Q: What does DFT (r2SCAN) give for Ca2O4Ta in Cmce?
A: The density is 5.791 g/cm^3, the mean nearest-neighbour (NN) spacing is 2.091 Å, the a-axis lattice constant is 12.53 Å, the b is 5.449 Å, the c-axis lattice parameter is 5.460 Å and the average distance from the Ta site to its 6 nearest neighbors is 2.018 Å.

Task: estimate the DFT (PBE) result for AlFe3 in Pm-3m (pressurized to 12 GPa).
Answer: DOS near E_F (about ±0.2 eV) 0.627 states/eV per atom, ⟨v_F⟩ 2.833 10⁵ m/s, degree of spin polarisation around E_F -10.33 %, largest atomic spin magnetic moment 2.255 Bohr magnetons and enthalpy difference with respect to the Fm-3m structure 22.18 meV per atom
Experimentally, AlFe3 (Fm-3m) at ambient pressure has an ordered moment of 1.46 μB (for Fe, Fe II site, average).

Task: estimate the PET-OMat-S (machine-learned potential) result for Cu4Mg2S3Te3 in P3m1.
Answer: VRH shear modulus G 10.20 GPa, Hill-averaged Young's modulus 28.83 GPa, elastic stiffness c11 67.36 GPa, elastic stiffness c12 49.54 GPa, elastic stiffness c13 43.42 GPa and elastic stiffness c33 91.59 GPa

Task: estimate the revPBE result for SiGe in P-3m1 (+4.5% biaxial strain in the (0001) plane) (remark: without LO-TO splitting).
Answer: highest Γ-point phonon frequency 402 cm-1
When Si0.5Ge0.5 (diamond-type random alloy, Fd-3m) is measured, the highest zone-centre phonon is 490 cm⁻¹ (film, 300 K, Raman scattering).

Task: estimate the PBE+U result for Cr3O7Sn in P2_1/m.
Answer: largest atomic spin magnetic moment 2.750 Bohr magnetons

Q: What does DFT (PBEsol) give for Ag4CaCdLa2 in P4/mmm?
A: The calculated bandgap is 0.00 eV.

Q: What does PBE+D3(BJ) give for Cl4GaLi in C2/m?
A: The ΔE_f is -1.47 eV per atom.

Q: What does DFT (PBEsol) give for CuMgZn in Imma?
A: The calculated bandgap is 0.00 eV.